Calculated properties

Ba2ZrTiO6 (space group Pmm2); RPBE (remark: doubtful: it includes the strain energy of another functional's geometry); formation energy -2.98 eV/atom
Cr$_2$CN (space group P4/mmm, tetragonal); HSE06; largest spin moment on one atom 2.341 μB
W$_3$Ag (space group P2/m, monoclinic); PBE; density of states within about 0.2 eV of the Fermi level 0.664 states/eV per atom; mean Fermi velocity 3.715 10⁵ m/s; shear modulus (Hill average) 72.83 GPa; Young's modulus (Hill average) 198.1 GPa; Drude plasma energy (mean over directions) 4.636 eV; resistivity times mean free path, ρλ (mean over directions) 11.35 10⁻¹⁶ Ω m²
Sn$_2$Pb$_5$Si (space group P3m1, trigonal); PET-MAD-S 1.6 (machine-learned potential); formation energy 0.24 eV/atom
Sr$_2$CaMoO$_6$ (space group Fm$\bar{3}$m, cubic), at 4.5 GPa; PBEsol; mean electron effective mass 0.83 m_e
Hf$_2$WTiO$_8$ (space group Pm, monoclinic), -1.6% biaxial strain in the (001) plane; PET-OMat-S (machine-learned potential); volume 12.0 Å³/atom
cubic SrTiO$_3$ (space group Pm$\bar{3}$m, cubic), -4.5% biaxial strain in the (111) plane; PBEsol; hole mass (harmonic mean over directions) 1.092 m_e; energy relative to the unstrained cell 61.91 meV/atom; mean in-plane stress, positive in tension -19.41 GPa
GeSi$_7$C$_8$ (space group P3m1, trigonal); SevenNet-0 (machine-learned potential); elastic constant C44 104.7 GPa; Poisson's ratio (Hill average) 0.253; Vickers hardness (empirical estimate) 18.08 GPa; longitudinal speed of sound in a polycrystal 10.11 km/s; transverse speed of sound in a polycrystal 5.817 km/s; elastic Debye temperature 872.4 K
Sr$_2$TiTaO$_6$ (space group P4/mmm, tetragonal), +1.5% uniaxial strain along [100]; PBE; density of states within about 0.2 eV of the Fermi level 0.224 states/eV per atom; energy relative to the unstrained cell 2.536 meV/atom; uniaxial stress, positive in tension 4.353 GPa
fluorite TiO$_2$; PBE; theoretical smallest direct gap 1.891 eV; vs measured: TiO2 (anatase, I41/amd): smallest direct gap 3.98 eV (experiment quoted from earlier work)
orthorhombic FeSe (space group Cmme, orthorhombic), -0.75% biaxial strain in the (001) plane; r2SCAN+rVV10; net magnetic moment 0.00 μB/atom
HfPtS$_2$Se$_2$ (space group P2/m, monoclinic); PBE+D3(BJ); volume 21.4 Å³/atom
SnGe (space group Fmmm, orthorhombic), +4.5% biaxial strain in the (001) plane; MACE-MPA-0 (machine-learned potential); energy relative to the unstrained cell 12.65 meV/atom; mean in-plane stress, positive in tension 1.804 GPa
GaAlAs$_2$ (space group Pmc2$_1$, orthorhombic); LDA (remark: without LO-TO splitting); highest zone-center phonon frequency 367 cm-1
Ga$_3$AlN$_2$As$_2$ (space group P$\bar{4}$m2, tetragonal); PBEsol; theoretical band gap 0.00 eV
GaAlPSb (space group Pmm2, orthorhombic), +1% biaxial strain in the (010) plane; PET-OMat-S+D3(BJ) (machine-learned potential); volume 24.6 Å³/atom